According to r2SCAN meta-GGA, LiN₂Re (R3m, no. 160) has a ρ of 9.98 g cm⁻³, a formation energy with respect to competing phases of -235 meV atom⁻¹ and an atomisation energy per atom of 5.34 eV atom⁻¹.
At the GGA-PBEsol level, CuLiO₂ (R-3m, no. 166) shows a cell volume per atom of 8.6 Å³/atom.
According to r2SCAN meta-GGA, BaFe₂LaN₃O (C2/m, no. 12) has a formation enthalpy of -1.12 eV atom⁻¹.
At the r2SCAN+rVV10 level, NaO3 (Imm2) shows a bulk modulus B of 32 GPa.
At the GGA-PBEsol level, F₆PdZr (R-3, no. 148) (compare: mixture) shows a volume calculated with the PBEsol functional of 17.02 Å³/atom, an E_form at the PBEsol level of -2.686 eV atom⁻¹ and a maximum local magnetic moment (PBEsol) of 1.36 μ_B.
At the r2SCAN+rVV10 level, GdZnPO (R-3m) shows a ρ of 6.72 g cm⁻³, a formation energy with respect to competing phases of -77 meV atom⁻¹ and an atomisation energy per atom of 5.17 eV atom⁻¹.
According to HSE06 hybrid DFT, 2H-tungsten disulfide has a calculated direct band gap of 2.24 eV. When it is measured, the smallest direct gap is 1.97 eV (spectroscopic ellipsometry).
According to GGA-PBE, B₄Be₄Si (Cc, no. 9) has a ρ of 2.47 g cm⁻³, a formation energy with respect to competing phases of 57 meV atom⁻¹ and an atomisation energy per atom of 4.92 eV atom⁻¹.
According to r2SCAN meta-GGA, ScOs2B2 (Fddd) (no spin) has a formation enthalpy of -0.45 eV atom⁻¹.
At the r2SCAN+U level, FeLaLiO₈Sr₃ (Amm2, no. 38) shows a magnetization M of 0.29 μ_B/atom.
At the r2SCANh level, Ca2RuH4 (P42/mnm) shows a formation enthalpy of -0.60 eV atom⁻¹.
According to r2SCAN meta-GGA, LiN₂Nb (Fdd2, no. 43) has a calculated band gap of 0.76 eV.